Experiment gives Zn2InGaO5 (P63/mmc) a band gap of 3.16 eV (powder, diffuse reflectance). Calculations on hexagonal Zn$_{2}$InGaO$_{5}$ [P6$_{3}$/mmc] with DD-RSH-CAM with spin-orbit coupling yield a computed electronic band gap of 4.5 eV. With HSE06, we obtain for monoclinic Ba$_{3}$Ga$_{3}$N$_{5}$ [C2/c] a computed electronic band gap of 2.5 eV. Calculations on InAlSb2 [I-42d] with r2SCAN yield a computed electronic band gap of 1.0 eV. With PBEsol, we obtain for orthorhombic ScTi$_{2}$N [Cmmm] a computed electronic band gap of 0.0 eV. Calculations on monoclinic Bi$_{2}$AsS$_{2}$ [C2/m] with r2SCAN+D4 yield a computed electronic band gap of 0.5 eV. In experiments on CsTaN2 (Fd-3m), the band gap is 2.2 eV (powder, diffuse reflectance). With HSE06, we obtain for tetragonal CsTaN$_{2}$ [I$\bar{4}$2d] a computed electronic band gap of 3.2 eV. Calculations on orthorhombic Ag$_{2}$MgIn$_{2}$S$_{5}$ [C222$_{1}$] with DD-RSH-CAM with spin-orbit coupling yield a computed electronic band gap of 2.5 eV. With r2SCANh, we obtain for Ga24Ge5O46(CO2) [P2/m] a computed electronic band gap of 3.2 eV. With DD-r2SCANH with spin-orbit coupling, we obtain for orthorhombic rubidium barium phosphate [Pnma] a computed electronic band gap of 9.2 eV. In experiments on RuAs2 (Pnnm), the band gap is 0.69 eV (powder, temperature-dependent resistivity). Calculations on marcasite-type RuAs2 [Pnnm] with HSE06 yield a computed electronic band gap of 0.9 eV. Calculations on tetragonal Ag$_{2}$InAlTe$_{4}$ [I$\bar{4}$] with G0W0 with spin-orbit coupling yield a computed electronic band gap of 1.5 eV. With r2SCAN+rVV10, we obtain for orthorhombic Y$_{3}$Ag$_{2}$Zn$_{9}$ [Immm] a computed electronic band gap of 0.0 eV. Calculations on orthorhombic Ba$_{2}$CoF$_{6}$ [Cmce] with r2SCAN yield a computed electronic band gap of 1.8 eV. Calculations on trigonal gadolinium oxycyanamide [P$\bar{3}$m1] with HSE06 yield a computed electronic band gap of 5.1 eV. With r2SCAN, we obtain for hexagonal Hf$_{3}$Ir$_{2}$In$_{3}$ [P$\bar{6}$2m] a computed electronic band gap of 0.0 eV. With HSE06, we obtain for tetragonal LiAgGa$_{2}$Te$_{4}$ [I$\bar{4}$] a computed electronic band gap of 1.9 eV. With r2SCAN, we obtain for In24RhSi23O72 [C2] a computed electronic band gap of 0.6 eV. Calculations on triclinic Cd$_{8}$Ga$_{7}$AlP$_{8}$S$_{8}$ [P1] with r2SCANh yield a computed electronic band gap of 2.4 eV. Experimentally, B6As (R-3m) has a band gap of 3.47 eV. Calculations on B6As [R-3m] with r2SCAN yield a computed electronic band gap of 2.9 eV. In the lab, As2TeSe2 (amorphous) shows an optical gap of 1.0 eV (298 K, photon energy where absorption coefficient is about 8 cm-1, optical transmission). Calculations on As2TeSe2 [P21/m] with HSE06 yield a computed electronic band gap of 0.3 eV. With DD-r2SCANH with spin-orbit coupling, we obtain for monoclinic RuAsTe [P2$_{1}$/c] a computed electronic band gap of 1.3 eV. Measurements on FeNb2O6 (Pbcn) find an optical gap of 2.08 eV (columbite, Fe2+ to Nb5+ charge-transfer transition). With HSE06, we obtain for columbite iron(II) niobate a computed electronic band gap of 2.0 eV. With r2SCAN0, we obtain for triclinic Y$_{8}$Sc$_{7}$InO$_{24}$ [P$\bar{1}$] a computed electronic band gap of 7.6 eV. With r2SCAN, we obtain for BeHfTe [P4/nmm] a computed electronic band gap of 0.0 eV. With HSE06, we obtain for monoclinic Sr$_{2}$Ti$_{3}$O$_{8}$ [C2/m] a computed electronic band gap of 4.5 eV. Calculations on orthorhombic GdNiC$_{2}$ [Amm2] with r2SCAN yield a computed electronic band gap of 0.0 eV. As measured, Sc2Se3 (Fddd) has a band gap of 2.13 eV. With HSE06, we obtain for orthorhombic scandium(III) selenide [Fddd] a computed electronic band gap of 1.4 eV. With evGW0, we obtain for HgBeTe2 [I-42d] a computed electronic band gap of 2.1 eV. Calculations on hexagonal Mn$_{2}$Mo$_{3}$O$_{8}$ [P6$_{3}$mc] with HSE06 yield a computed electronic band gap of 2.4 eV. Calculations on rhombohedral GaVF$_{6}$ [R$\bar{3}$] with HSE06 yield a computed electronic band gap of 3.7 eV. With r2SCAN, we obtain for hexagonal Li$_{32}$Ta$_{31}$SbO$_{64}$ [P$\bar{6}$m2] a computed electronic band gap of 0.9 eV. With HSE06, we obtain for Ge2TeS [P21/m] a computed electronic band gap of 0.7 eV.